DFT results

[PBE] BiVO4 (space group P6422): V/N = 17 Å^3/atom [lab value: BiVO4 (Pbcn): volume = 13.46 Å³/atom (diffraction)]
[r2SCAN] tetragonal PdMn2 (space group I4/mmm, No. 139): crystal density = 8.05 g/cm3, energy relative to competing phases = 21 meV per atom, energy of cohesion = 3.86 eV per atom, total density of states (TDOS) at E_F = 0.67 per eV per atom
[r2SCAN] trigonal PdAgKF6 (space group P3m1, No. 156): electronic dielectric permittivity ε_el (r2SCAN meta-GGA) = 3.41
[HSE06+D3] monoclinic TaCr2O6 (space group P21, No. 4): total magnetic moment per atom = 0.0 μB/atom
[r2SCAN+rVV10] tetragonal InPb2IBr4 (space group I4/mcm, No. 140): V/N = 32 Å^3/atom
[r2SCAN+U] CoFe3O6 (space group Cm): crystal density = 4.89 g/cm3, energy relative to competing phases = 62 meV per atom
[r2SCAN+D4] triclinic S3F6O4 (space group P1, No. 1): Raman shift of the strongest line above 50 cm⁻¹ = 870 cm⁻¹, Raman scattering efficiency of the strongest peak above 50 cm⁻¹ = 42.8 10⁻⁹ per cm and steradian, total Raman scattering efficiency above 50 cm⁻¹ (excluding LO modes) = 454.9 10⁻⁹ per cm and steradian, integrated intensity of the dominant Raman line normalised to the sum over all lines above 50 cm⁻¹ (LO lines excluded) = 9 %, maximum phonon frequency ω_max at the Gamma point (no NAC) = 1368 cm⁻¹
[PBE] monoclinic barium nitridoborate (space group C2/m, No. 12): ΔE_f = -1.0 eV per atom
[r2SCAN] tetragonal VFeTl2S4 (space group P4222, No. 93): total magnetic moment per atom = 0.0 μB/atom
[DD-r2SCANH with spin-orbit coupling] rhombohedral LuTlSe2 (space group R-3m, No. 166): calculated E_g = 1.6 eV
[r2SCAN] orthorhombic Pt2PaY (space group Pmmn, No. 59): V/N = 22 Å^3/atom
[PBEsol] tetragonal copper metaphosphate (space group I4122, No. 98) (remark: the magnetic order is undecided): total magnetic moment per atom = 0.0 μB/atom
[r2SCAN+U+V] orthorhombic CrFe2Br6 (space group Pnnm, No. 58), element: Cr: mean Hubbard parameter U from r2SCAN linear-response calculations = 5.44 eV, average metal–ligand intersite Hubbard V from linear response (r2SCAN) = 0.14 eV
[r2SCAN+U (U by linear response)] tetragonal FeCsF4 (space group P4/mmm, No. 123), element: Fe: r2SCAN bandgap with only the r2SCAN-derived Hubbard U = 4.45 eV
[HSE06] monoclinic FeBa2O3 (space group P21/c, No. 14): calculated minimum direct energy gap = 3.46 eV, crystal density = 5.38 g/cm3
[r2SCAN+rVV10] rhombohedral DySiS3 (space group R-3, No. 148): crystal density = 4.06 g/cm3, energy relative to competing phases = 74 meV per atom
[HSE06] trigonal IrRh2Ti3As3 (space group P3m1, No. 156): calculated E_g = 1.7 eV
[DD-r2SCANH with spin-orbit coupling] monoclinic Al3SbSe4 (space group C2/m, No. 12): smallest vertical gap relative to the band gap E_g, both from DD-r2SCANH = 0.60 eV
[r2SCAN+U] Cd2NiO2(BO3) (space group Pbam): V/N = 11 Å^3/atom
[r2SCAN] trigonal VCoBa3LiO8 (space group P3m1, No. 156): V/N = 15 Å^3/atom
[r2SCAN+rVV10] monoclinic mercury(II) metavanadate (space group C2/m, No. 12): elastic shear modulus = 37 GPa, Young's modulus (Y) = 98 GPa
[r2SCAN+U] rhombohedral VNiAc2O6 (space group R-3, No. 148): ΔE_f = -3.0 eV per atom
[r2SCAN+rVV10] rhombohedral Hf2LaNaO6 (space group R3, No. 146): calculated E_g = 4.7 eV
[r2SCAN+U+rVV10] orthorhombic CrRbCl3 (space group Cmcm, No. 63): total magnetic moment per atom = 0.0 μB/atom
[r2SCAN] orthorhombic silver selenide (space group Cmce, No. 64): calculated E_g = 0.0 eV [lab value: Ag2Se (P212121): band gap = 0.08 eV (293 K)]
[r2SCAN+rVV10] rhombohedral Sn3AgSbTe5 (space group R3m, No. 160): V/N = 30 Å^3/atom
[r2SCAN] orthorhombic CuDy2RbSe4 (space group Cmcm, No. 63): crystal density = 6.25 g/cm3, energy relative to competing phases = -21 meV per atom
[PBE] Bi2OS2 (space group P4/nmm): ΔE_f = -0.7 eV per atom
[r2SCAN] orthorhombic IrZrB (space group Pmma, No. 51): ΔE_f = -0.9 eV per atom
[r2SCAN] Cs2NaCeCl6 (space group Fm-3m): V/N = 33 Å^3/atom
[r2SCAN+U] monoclinic Cd2VO7P (space group P21/m, No. 11): ΔE_f = -2.2 eV per atom
[r2SCAN+U] monoclinic Mn2CuF6 (space group C2, No. 5) (remark: the magnetic order is undecided): total magnetic moment per atom = 0.3 μB/atom